Calculated properties

1. cubic Cu3LiS4Ti in P-43m: optB88-vdW theoretical smallest direct band-gap energy E_g,dir 1.92 eV
2. ceria (CeO2) in Fm-3m: HSE06+D3 (remark: of the electrons alone, at long wavelengths) refractive index n 2.38, double refraction 0.000 [experimental value: refractive index = 2.2 (fluorite, infrared)]
3. monoclinic CeNaP2Se6 in P2_1/c: r2SCANh enthalpy of formation -0.99 eV/atom
4. rock-salt AgCl, based on the r2SCAN crystal structure: RPA cohesive energy 2.56 eV/atom [experimental value: cohesive energy = 533.3 kJ/mol (enthalpy of atomisation at 298.15 K)]
5. rhombohedral LiNbO3 in R3c: vdW-DF3-opt2 B_0 117 GPa [experimental value: bulk modulus = 117.38 GPa (trigonal, single crystal, 298 K, Hill average of single-crystal constants, adiabatic, ultrasonic pulse)]
6. CsCl-type HfRh: r2SCAN+rVV10 mean atomic volume 17.0 Å³/atom [experimental value: volume = 16.80 Å³/atom (diffraction)]
7. orthorhombic B4O7Pb in Pmn2_1: HSE06 theoretical bandgap energy 5.63 eV
8. orthorhombic PdS2 in Pbca: r2SCANh theoretical bandgap energy 1.10 eV [experimental value: band gap = 0.8 eV (powder, upper end of quoted experimental range 0.7-0.8 eV)]
9. orthorhombic C2Cr3 in Pnma: PBE0 enthalpy of formation 0.30 eV/atom [experimental value: formation enthalpy = -87.8 kJ/mol (orthorhombic, 298 K)]
10. orthorhombic Zn4Si2O7(OH)2·H2O in Imm2: MS2 theoretical bandgap energy 3.47 eV
11. C14 Al2Zr in P6_3/mmc: revPBE+D3 cell parameter a 5.209 Å, cell parameter along the c axis 8.604 Å [experimental value: a = 5.275, c = 8.736 Å (C14)]
12. MnP-type PdGe in Pnma: r2SCAN+D3 mean atomic volume 15.9 Å³/atom [experimental value: volume = 15.75 Å³/atom (diffraction)]
13. c-N4Zr3, based on the r2SCAN crystal structure: DD-RSH-CAM with spin-orbit coupling theoretical bandgap energy 1.41 eV [experimental value: band gap = 1.6 eV (cubic (c-N4Zr3))]
14. A15 Cr3Ga: BLYP mean atomic volume 12.6 Å³/atom [experimental value: volume = 12.58 Å³/atom (diffraction)]
15. orthorhombic CrCs2O4 in Pnma: PET-OMATPES (a learned potential that was trained on r2SCAN), at its own relaxed structure and not DFT's enthalpy of formation -2.17 eV/atom [experimental value: formation enthalpy = -341.57 kcal/mol (298 K)]
16. tetragonal CdGe2OS6Sr2 in P-42_1m: PBEsol enthalpy of formation -1.25 eV/atom
17. orthorhombic Bi2I4O13 in P2_12_12_1, based on the r2SCAN crystal structure: G0W0 from HSE06 theoretical smallest direct band-gap energy E_g,dir 5.42 eV
18. CsTi3Bi5 in P6/mmm: LDA B_0 33 GPa
19. CdSb-type AsZn: HSE06+D3 mean atomic volume 18.7 Å³/atom [experimental value: volume = 19.49 Å³/atom (300 K, diffraction)]
20. hexagonal SZn: BLYP cell parameter a 3.914 Å, cell parameter along the c axis 6.422 Å [experimental value: a = 3.823, c = 6.256 Å (wurtzite)]
21. monoclinic O3Sm2 in C2/m: LAK mean atomic volume 15.4 Å³/atom [experimental value: volume = 14.97 Å³/atom (diffraction)]
22. monoclinic Ba2O11Te2V2 in P2_1/m: r2SCAN+D3 enthalpy of formation -2.36 eV/atom
23. Heusler AlHfNi2 in Fm-3m: RPBE cell parameter a 6.145 Å [experimental value: a = 6.08 Å]
24. monoclinic InRbS2 in C2/c: HSE06+D3 cell parameter a 10.963 Å, unit cell dimension b 10.962 Å, cell parameter along the c axis 15.441 Å, β angle 100.28 deg [experimental value: a = 11.065, b = 11.064, c = 15.58 Å (single crystal, 153 K, single-crystal X-ray diffraction, on the paper's own axes)]